When Hg substituting for Al (3-fold site) in IrAl3 (P63/mmc) (16.7% Hg) is calculated with HLE17, the DOS within ~0.4 eV of E_F is 0.212 states/eV per atom.
When PtSSe (#8) is calculated with rVV10, the DOS within ~0.4 eV of E_F is 0.219 states/eV per atom.
When an ultrathin sheet of Mo3S3SeTe2 (#8) (1 layer) is calculated with r2SCAN+rVV10, the harmonic average of the effective mass of holes over crystal directions is 0.834 m_0.
When the Rb_{i}^0 defect in RbNaHgF6 (#149) (27-atom cell) is calculated with DFT (LDA) (remark: doubtful: the average over energy may be far from the value at the Fermi level itself, and can even change the other way), the DOS within ~0.4 eV of E_F is 0.616 states/eV per atom.
We ran DFT (PBEsol) on WMoGe2(11-20) (#187) (11.1 Å film) and found that its DOS within ~0.2 eV of E_F is 0.455 states/eV per atom.
We ran DFT (r2SCAN) on Sc2PtPd(110) (#225) (11.5 Å film) and found that its WF is 3.61 eV.
We ran DFT (LDA) on V4Fe5Ga (P4/mmm) and found that its DOS within ~0.2 eV of E_F is 1.142 states/eV per atom, its spin polarization near the Fermi level is 56.15 % and its highest spin magnetic moment among all atomic sites is 0.813 μ_B.
We ran hybrid DFT (HSE06) on Cu4InSb (#216) and found that its calculated energy gap is 0.00 eV.
We ran PET-OMat-S+D3(BJ) (machine-learned potential) on Ag6Ga4Al2Se5S7 (P1) and found that its transverse sound velocity v_t of the polycrystalline aggregate is 1.865 km/s and its Debye temperature Θ_D from the average sound velocity is 221.7 K.
When the C_{i}^0 defect in Y3Pd8Cu (#8) (36-atom cell) is calculated with MS-PBEl, the DOS within ~0.4 eV of E_F is 0.472 states/eV per atom.
When Cs2SeCl6 (#225) is calculated with hybrid DFT (HSE06), the volume per atom is 32.7 Å³/atom. Experimentally, Cs2SeCl6 (Fm-3m) has a volume of 30.00 Å³/atom (diffraction).
We ran DFT (r2SCAN) on the Va_{Sn}^0 defect in Ru2InSn (#123) (32-atom cell, from the pure elements) (remark: doubtful) and found that its E_form is 3.16 eV.
We ran DFT (PBEsol) on CePtBi (F-43m) and found that its lattice constant a is 6.763 Å, its calculated density is 11.69 g cm⁻³, its average nearest-neighbor distance is 2.928 Å and its minimum interatomic distance is 2.928 Å.
When RbAgI2 (#119) is calculated with SevenNet-0 (machine-learned potential) (remark: without LO-TO splitting), the maximum zone-center phonon frequency (no LO-TO splitting) is 80 cm⁻¹.
When Au substituting for Mg in MgZn3SSe3 (Cm) (1 in 4) is calculated with AM05, the calculated largest energy gap near the Fermi level is 1.414 eV and the calculated HOMO-LUMO gap is 0.000 eV.
We ran HSE12s on Pt8In(100) (#139) (4.2 Å film) (remark: doubtful: it includes the strain energy of another functional's geometry) and found that its γ_surf is 2.13 J/m^2.
We ran DFT (r2SCAN) on the Sc_{Ta} defect (next to 2 Ag, 7 Al, 3 Cu and 4 Ta) in Ta2AgCuAl2 (#6) (1 in 12) and found that its energy of substitution is -0.03 eV.
When the Fe_{Cr} defect in V3Cr (#123) (1 in 8) is calculated with DFT (PBEsol), the energy of substitution is -0.73 eV.
When BeAg2GeTe4 (#42) is calculated with DFT (PBEsol), the volume per atom is 28.0 Å³/atom.
We ran PBEsol+D3(BJ)+U+SOC on ErAgTe2 (#113) and found that its DOS within ~0.2 eV of E_F is 0.312 states/eV per atom, its highest spin magnetic moment among all atomic sites is 2.801 μ_B and its maximum absolute m_orb over all atomic sites is 3.256 μ_B.
We ran rev-vdW-DF2 on Sn3TiTe8 (#166) and found that its ΔH_f is -0.23 eV per atom.
When Sc3HfAl8 (#156) is calculated with HSE12s, the DOS within ~0.4 eV of E_F is 0.404 states/eV per atom.
We ran hybrid DFT (HSE06) on the Va_{Au}^0 defect (site 1 of 2) in ZrAu3 (#59) (32-atom cell, Zr-rich) (remark: doubtful: it includes the strain energy of another functional's geometry) and found that its E_form is 0.78 eV.
When HfAs(001) (#63) (17.5 Å film) is calculated with hybrid DFT (HSE06) (remark: doubtful: it includes the strain energy of another functional's geometry), the γ_surf is 1.84 J/m^2.